| compound | symmetry | case | functional | remark | formation energy from the elements [eV per atom] | experiment |
|---|---|---|---|---|---|---|
| monoclinic AlB5P6 | Pm, No. 6 | - | PET-OMAD-S (machine-learned potential) | doubtful: it includes the strain energy of another functional's geometry | -0.30 | - |
| trigonal ordered WSe0.5Te1.5 | P-3m1, No. 164 | - | DFT (LDA) | doubtful: it includes the strain energy of another functional's geometry | -0.20 | - |
| Ga2Al3BP6 | P3m1 | - | DFT-PBE | - | -0.37 | - |
| orthorhombic Li5PS4Cl2 | Amm2, No. 38 | - | DFT (r2SCAN) | - | -1.42 | - |
| rhombohedral ordered Cd0.75Hg0.25Te | R3m, No. 160 | - | MACE-MPA-0 (machine-learned potential) | - | -0.42 | - |
| orthorhombic Bi3N5 | Imm2, No. 44 | - | PET-OMat-S (machine-learned potential) | - | 1.27 | - |
| Au2GePSb | Amm2 | - | DFT-PBE | doubtful: it includes the strain energy of another functional's geometry | 0.21 | - |
| trigonal Ga3PAs2 | P3m1, No. 156 | - | DFT-PBEsol | - | -0.33 | - |
| cubic Y3ScP4 | Pm-3m, No. 221 | - | PET-MAD-S 1.6 (machine-learned potential) | - | -1.81 | - |
| monoclinic AgSb2 | P2_1/c, No. 14 | - | PBE+D3(BJ) | - | 0.14 | - |
| trigonal ordered HfS0.5Se1.5 | P-3m1, No. 164 | P-3m1 order with 12% unlike pairs | MACE-MPA-0+D3(BJ) (machine-learned potential) | - | -1.46 | - |
| rhombohedral SnSb2Te4 | R-3m, No. 166 | - | DFT (LDA) | - | -0.18 | formation enthalpy = -143.6 kJ/mol (powder, 298 K, EMF of concentration cells) |
| orthorhombic Bi4O4TeSe | Cmmm, No. 65 | - | DFT-PBE | doubtful: it includes the strain energy of another functional's geometry | -0.90 | - |
| CdBr2 | - | freestanding sheet | DFT-PBEsol | - | -1.01 | - |
| ordered ReS1.5Se0.5 | - | freestanding sheet | PET-OMat-S (machine-learned potential) | - | -0.34 | - |
| AuCdPb8 | C222 | - | MACE-MPA-0 (machine-learned potential) | - | 0.03 | - |
| orthorhombic PbZnSSe | Pmm2, No. 25 | - | DFT-PBE | - | -0.46 | - |
| tetragonal LiNd2AgSb4 | P-4m2, No. 115 | - | DFT-PBE | - | -0.78 | - |
| TiTeSe | P3m1 | - | r2SCAN+rVV10 | doubtful: it includes the strain energy of another functional's geometry | -1.08 | - |
| hexagonal ordered HfTa1.5Nb0.5N3 | P-6m2, No. 187 | - | DFT (r2SCAN) | - | -1.43 | - |
| rhombohedral CdPtF6 | R-3, No. 148 | - | DFT-PBEsol | - | -1.67 | - |
| orthorhombic ordered ZnS0.5Se0.5 | Ima2, No. 46 | - | PET-MAD-S 1.6 (machine-learned potential) | - | -0.94 | - |
| hexagonal ordered MoSe1.5Te0.5 | P-6m2, No. 187 | P3m1 order with 15% unlike pairs | DFT (r2SCAN) | doubtful: it includes the strain energy of another functional's geometry | -0.59 | - |
| tetragonal Sr2ZrPbO6 | P4/mmm, No. 123 | - | DFT-PBE | - | -2.41 | - |
| trigonal ordered Ga0.5Al0.5N | P3m1, No. 156 | - | DFT (LDA) | doubtful: it includes the strain energy of another functional's geometry | -1.46 | - |
| tetragonal Ru5Co4Ni | P4/mmm, No. 123 | - | DFT-PBE | doubtful: it includes the strain energy of another functional's geometry | 0.34 | - |
| monoclinic ordered AlSe0.5S0.5 | P2_1/m, No. 11 | - | PBE+D3(BJ) | - | -0.73 | - |
| trigonal ordered TiS1.25Se0.75 | P3m1, No. 156 | P3m1 order with 25% unlike pairs | PET-MAD-S 1.6 (machine-learned potential) | doubtful: it includes the strain energy of another functional's geometry | -1.27 | - |
| Co6B2Pb5 | P-62m | - | DFT-PBE | - | 0.15 | - |
| AlPO4 | I-42m | - | DFT (LDA) | doubtful: it includes the strain energy of another functional's geometry | -2.58 | AlPO4 (phase not stated): formation enthalpy = -1733.8 kJ/mol (single crystal, 298 K) |
| trigonal WTaS4 | P-3m1, No. 164 | - | vdW-DF-cx | - | -1.25 | - |
| TaW2CN2 | Amm2 | - | DFT (LDA) | doubtful: it includes the strain energy of another functional's geometry | -0.78 | - |